monoclinic KH2PO3S in Cm (+3% biaxial strain in the (001) plane) was studied in vdW-DF, where its average volume per atom equals 16 Å3/atom. In experiments on unstrained KH2PO3S (Cm), the volume is 14.40 Å³/atom (293 K, diffraction). tetragonal Ti3HfCN3 in P4/mmm (+4.5% uniaxial strain along [110]) was studied in r²SCAN, where its a-axis lattice constant equals 4.412 Å, its c-axis length equals 4.334 Å, its crystal density equals 7.414 g/cm^3, its mean NN distance equals 2.167 Å, its shortest Hf nearest-neighbour distance equals 2.167 Å and its maximum distance from Hf to its first-shell neighbors equals 2.206 Å. C40 VSi2 in P6222 was studied in LDA, where its calculated band gap equals 0.0 eV. Experimentally, it has a band gap of 0 eV (a metal, no gap). Within PBEsol, hexagonal Lu6IrTeSe in P-62c is found to have a heat of formation of -0.9 eV per atom. Within SOGGA, rhombohedral Lu4AuCu2Ga in R-3m is found to have an average volume per atom of 20 Å3/atom. triclinic NbMoWPt2Si6 in P1 (P1 order with 100% unlike pairs) was studied in HSEsol, where its calculated band gap equals 0.0 eV. Within r²SCAN, tetragonal AgCu2GaTe4 in I-42m (+2% biaxial strain in the (001) plane) is found to have an average volume per atom of 28 Å3/atom. monoclinic ZrTaCoNi3 in Cm (Cm order with 42% unlike pairs) was studied in SevenNet-0 (machine-learned potential), where its heat of formation equals -0.3 eV per atom. cubic MgZnSc4Se8 in F-43m (+0.5% biaxial strain in the (001) plane) was studied in MACE-MPA-0 (machine-learned potential), where its strain energy E_s equals 0.252 meV per atom and its average in-plane stress (tensile positive) equals 0.323 GPa. HfSiO4 in I41/amd (+0.5% uniaxial strain along [001]) was studied in MACE-MPA-0 (machine-learned potential), where its strain energy E_s equals 0.346 meV per atom and its uniaxial normal stress (compression negative) equals 2.014 GPa. Within HSE06, orthorhombic HfNb2Pd15Si3 in Cmmm (+0.8% uniaxial strain along [010]) is found to have a density of states N(E) averaged over approximately E_F ± 0.4 eV of 0.454 states/eV per atom. Within rev-vdW-DF2, monoclinic Ti6P3Se4S2 in C2/m is found to have an average volume per atom of 18 Å3/atom. monoclinic MnAu6Ag2 in C2/m (+2.4% biaxial strain in the (100) plane, other dimensions held) was studied in HSE06, where its calculated band gap equals 0.0 eV. Ga4CO4 in Cmc21 was studied in SevenNet-l3i5 (machine-learned potential), where its bulk modulus B equals 104 GPa. Co4InNi in P-6m2 was studied in HSE06, where its density of states N(E) averaged over approximately E_F ± 0.2 eV equals 0.286 states/eV per atom, its spin polarization near the Fermi level equals -10.97 % and its maximum atom-resolved spin moment equals 2.278 μ_B. tetragonal CoTi3Cu4 in P4mm was studied in r²SCAN, where its average volume per atom equals 13 Å3/atom.